Computed values

AlGa5P2Sb4 (C2, monoclinic) / LDA (remark: doubtful: it includes the strain energy of another functional's geometry) / ΔEf: -0.20 eV atom⁻¹
Hf2VRu (P4/mmm) / RPA@PBEsol (remark: not the ground state; doubtful: it includes the strain energy of another functional's geometry) / ΔEf: -0.31 eV atom⁻¹
CuRhMg5 (P4/mmm, tetragonal) / r2SCAN+SOC / ΔEf: -0.13 eV atom⁻¹
Fe13CoIr2 (P4/mmm) / rev-vdW-DF2 (remark: doubtful: it includes the strain energy of another functional's geometry) / ΔEf: 0.00 eV atom⁻¹
In3CuCo4 (P4/mmm, tetragonal) / PET-OMat-S (machine-learned potential) / ΔEf: 0.19 eV atom⁻¹
Nb2TaSe6H3 (Cm, monoclinic), Cm order with 33% unlike pairs / PET-OMAD-S (machine-learned potential) (remark: doubtful: it includes the strain energy of another functional's geometry) / ΔEf: -0.77 eV atom⁻¹
AgTi (Imma, orthorhombic) / r²SCAN / ΔEf: 0.15 eV atom⁻¹; vs measured: AgTi (P4/nmm): formation enthalpy = -3.199 kJ/mol (powder, direct synthesis calorimetry)
SnZnCu2Se3Te (Cm, monoclinic) / r²SCAN (remark: doubtful: it includes the strain energy of another functional's geometry) / ΔEf: -0.41 eV atom⁻¹
ZnCo3Fe2 (P-3m1, trigonal) / r²SCAN (remark: doubtful: it includes the strain energy of another functional's geometry) / ΔEf: -0.13 eV atom⁻¹
RhLi3O4 (I4/mmm, tetragonal) / r²SCAN / ΔEf: -1.28 eV atom⁻¹
ordered Cs0.75Na0.25O2 (C2/m, monoclinic) / SevenNet-l3i5 (machine-learned potential) / ΔEf: -0.83 eV atom⁻¹
AlNi (R-3m, rhombohedral) / PBEsol / ΔEf: -0.42 eV atom⁻¹; vs measured: AlNi (B2, Pm-3m): formation enthalpy = -120 kJ/mol, or -0.61 eV/atom
AlAgIBr3 (P1, triclinic) / PET-MAD-S 1.6 (machine-learned potential) / ΔEf: -1.08 eV atom⁻¹
SrSc2ZrO6 (P4/mmm) / PBEsol / ΔEf: -2.98 eV atom⁻¹
PtMoHf2 (P4/mmm, tetragonal) / LDA / ΔEf: -0.64 eV atom⁻¹
HgO (P63mc, hexagonal) / RPA@r2SCAN (remark: doubtful: it includes the strain energy of another functional's geometry) / ΔEf: -0.26 eV atom⁻¹; vs measured: HgO (Pnma): formation enthalpy = -90.7 kJ/mol (298.15 K, red form)
GaSe (Fm-3m, cubic) / LDA / ΔEf: -0.41 eV atom⁻¹; vs measured: GaSe (phase not stated): formation enthalpy = -0.7587 eV/atom (298 K)
ZnPd3 (Imm2, orthorhombic) / PBEsol / ΔEf: -0.30 eV atom⁻¹
Ir7Al (I4/mmm) / HSE06 / ΔEf: -0.24 eV atom⁻¹
MoTiW2S8 (P3m1, trigonal) / SevenNet-0 (machine-learned potential) (remark: doubtful: it includes the strain energy of another functional's geometry) / ΔEf: -0.95 eV atom⁻¹
ordered CuAlS0.5Se1.5 (P1, triclinic) / PET-OMat-S+D3(BJ) (machine-learned potential) / ΔEf: -0.64 eV atom⁻¹
PoCl2 (P4/mmm, tetragonal), started as P4/mmm / HSE06 / ΔEf: -0.13 eV atom⁻¹
Al4CuAg2Ir (P3m1, trigonal) / SCAN (remark: doubtful: it includes the strain energy of another functional's geometry) / ΔEf: -0.38 eV atom⁻¹
Ga4InNaSe8 (P-42m, tetragonal) / PET-OMAD-S (machine-learned potential) / ΔEf: -0.61 eV atom⁻¹
Au5Ir (Cmmm, orthorhombic) / r2SCAN-L (remark: doubtful: it includes the strain energy of another functional's geometry) / ΔEf: 0.25 eV atom⁻¹
PtCo2Mo (I4/mmm, tetragonal) / PBEsol / ΔEf: -0.10 eV atom⁻¹
Pd2Sn3 (P63/mmc) / BLYP (remark: doubtful: it includes the strain energy of another functional's geometry) / ΔEf: -0.18 eV atom⁻¹
ordered Hg0.5Zn0.5Te (P3m1, trigonal) / r²SCAN / ΔEf: -0.35 eV atom⁻¹
Ni2CoMnB4 (Pm, monoclinic) / PBEsol / ΔEf: -0.42 eV atom⁻¹
Al3BN3Sb (Amm2, orthorhombic) / OFR2 / ΔEf: -0.63 eV atom⁻¹
Ni4Ga3Ge (R3) / optPBE-vdW (remark: doubtful: it includes the strain energy of another functional's geometry) / ΔEf: -0.32 eV atom⁻¹
Mg5Hg2S4Se3 (R3m, rhombohedral) / MS1 (remark: doubtful: it includes the strain energy of another functional's geometry) / ΔEf: -1.09 eV atom⁻¹